We ran r2SCAN on Ti2N2IBr (Pmm2) and found that its calculated minimum direct band gap is 0.14 eV.
We ran r2SCAN+rVV10 on HgPd3 (I4/mmm, tetragonal) and found that its V/N is 15.9 Å³/atom.
When In2S3 (R3m) is calculated with optB86b-vdW, the E_form is -0.59 eV atom⁻¹. In experiments on In2S3 (I41/amd), the formation enthalpy is -355.8 kJ/mol, or -0.7375 eV/atom (298 K).
When D022 Ga3Hf (I4/mmm, tetragonal) is calculated with PBEsol, the resistivity ρ at 300 K is 11.3 μΩ·cm.
We ran PBEsol on BePbSiO4 (Cc, monoclinic) and found that its V/N is 12.3 Å³/atom.
We ran r2SCAN on Na3TaO4 (sodium orthotantalate) (P2/c, monoclinic) and found that its E_form is -2.52 eV atom⁻¹.
When La4AsO4I (P4/mmm, tetragonal) is calculated with r2SCAN+rVV10, the crystal density is 6.23 g cm⁻³, the formation energy with respect to competing phases is 25 meV/atom and the cohesive energy is 6.42 eV atom⁻¹.
When Y2CF2 (P-3m1, trigonal) is calculated with r2SCAN+rVV10, the indirect exciton binding energy including ionic screening is 0.0289 eV, the lowest exciton binding energy including phonon screening is 0.0289 eV, the phonon-screened radius of the lowest exciton is 9.8 Å, the relative decrease in lowest-exciton binding energy from ionic screening is 84 % and the energy below which phonons contribute 90% of the ionic screening is 73 meV.
We ran phonons alone in r2SCAN, at 300 K on AlTaNi2 (Fm-3m, cubic) and found that its electronic mean free path ℓ at room temperature calculated with r²SCAN is 2.2 nm.
We ran r2SCAN+rVV10 on WC-type ZrSe (P-6m2, hexagonal) and found that its crystal density is 7.09 g cm⁻³, its formation energy with respect to competing phases is -154 meV/atom, its cohesive energy is 5.93 eV atom⁻¹ and its DOS(EF) is 0.08 per eV per atom.
When GeO2 (germanium(IV) oxide) (R3, rhombohedral) is calculated with r2SCAN+rVV10, the V/N is 16.8 Å³/atom. Experiment gives GeO2 (P42/mnm) a volume of 9.22 Å³/atom (diffraction).
We ran r2SCAN on CuCaN (Pnma, orthorhombic) and found that its V/N is 14.6 Å³/atom.
We ran r2SCAN, for the best-conducting or the mean polarisation on AlGaLi (Cmcm, orthorhombic) and found that its energy of the first plasmon for the polarisation of highest conductivity or averaged over polarisations is 14.04 eV.
We ran HSE06 on Na4Sn4(C2O4)3F6 (P-1) and found that its calculated minimum direct band gap is 3.36 eV.
When B1 strontium monoxide (start: r²SCAN) is calculated with G₀W₀@r2SCAN, the minimum direct G0W0 band gap (r2SCAN starting point) is 5.73 eV and the lowest direct bandgap relative to the fundamental bandgap (one-shot GW from r2SCAN) is 0.12 eV. Experiment gives it a smallest direct gap of 5.79 eV (NaCl structure, 2 K, at X).
When LiBaVO4 (I-4) is calculated with r2SCAN, the electronic contribution to the dielectric constant is 3.21, the frequency of the lowest-lying optic mode at the zone centre is 118 cm⁻¹, the maximum zone-center phonon frequency with LO-TO splitting is 908 cm⁻¹ and the mean polar phonon frequency is 156 cm⁻¹.
When MgInN (P4/nmm) (compare: mixture) is calculated with BEEF-vdW against the same mixture, the BEEF-vdW energy relative to the mixture of competing phases is 27 meV/atom.
When Al2BaP2 (P6_3/mmc, hexagonal) is calculated with r2SCAN+rVV10, the V/N is 24.1 Å³/atom.
We ran r2SCAN on YLa4Li (P6_3/mmc, hexagonal) and found that its crystal density is 5.07 g cm⁻³, its cohesive energy is 3.53 eV atom⁻¹ and its DOS(EF) is 0.769 per eV per atom.
When Mg2AsI (R-3m) is calculated with r2SCAN+rVV10, the V/N is 24.7 Å³/atom.
We ran r2SCAN, quasi-harmonic to first order on GaBeCo4Si2 (P4/mmm, tetragonal) and found that its mean linear thermal expansion coefficient at room temperature from r2SCAN is 9.7 ×10⁻⁶ K⁻¹, its mean linear CTE (300–1000 K, r2SCAN) is 10.8 ×10⁻⁶ K⁻¹, its r2SCAN Grüneisen parameter γ at room temperature is 1.82 and its isochoric temperature derivative of pressure at room temperature from r2SCAN is 6.35 MPa/K.
When ScKOF2 (P4/mmm, tetragonal) is calculated with r2SCAN+rVV10, the crystal density is 3.28 g cm⁻³, the formation energy with respect to competing phases is 104 meV/atom and the cohesive energy is 5.55 eV atom⁻¹.
We ran r2SCAN+rVV10 on ThCaAs2 (R-3m, rhombohedral) and found that its magnetic moment per atom is 0.00 μB/atom.
We ran PBEsol, Reuss's bound at 300 K on PrRhTl4Pb (P4/mmm) and found that its PBEsol-calculated K_Reuss at room temperature is 62.1 GPa.
When Cd2SrBrCl5 (P3m1, trigonal) is calculated with r2SCAN+D3, the E_form is -1.76 eV atom⁻¹.
When Ga2Mg2Sr (I4/mmm, tetragonal) is calculated with phonons alone in r2SCAN, at 300 K, the electronic mean free path ℓ at room temperature calculated with r²SCAN is 10.7 nm.
We ran r2SCAN+rVV10 on NdRu2Ir2B4 (P42) and found that its spin polarization of the current (negative for minority spin) is 0.0 %, its vF (rms) is 3.22 10⁵ m/s, its minimum directional plasma frequency is 1.31 eV, its resistivity–mean free path product is 33.2 10⁻¹⁶ Ω m², its resistivity times electron mean free path along the axis where the product is smallest is 15.0 10⁻¹⁶ Ω m² and its ρλ along the worst axis is 84.4 10⁻¹⁶ Ω m².
When ICl (iodine(I) chloride) (P2_1/c, monoclinic) is calculated with r2SCAN+rVV10, the Cl EFG Vzz is 34.21 10²¹ V/m², the ηQ(Cl) is 0.06, the ³⁵Cl NQR frequency is 33.81 MHz and the ³⁵Cl quadrupolar coupling constant CQ is 67.59 MHz.
When ZnHf4C3 (R-3m, rhombohedral) is calculated with PBE, the calculated band gap is 0.00 eV.
When HgAgNO3 (P2_1/m, monoclinic) is calculated with HSE06+D3, the calculated band gap is 2.35 eV.
When Pb3Sb2Te2S4 (R-3m) is calculated with r2SCAN, the electronic contribution to the dielectric constant is 17.82.
When Mo3KS3 (P6_3/m, hexagonal) is calculated with PBEsol, the E_form is -0.86 eV atom⁻¹.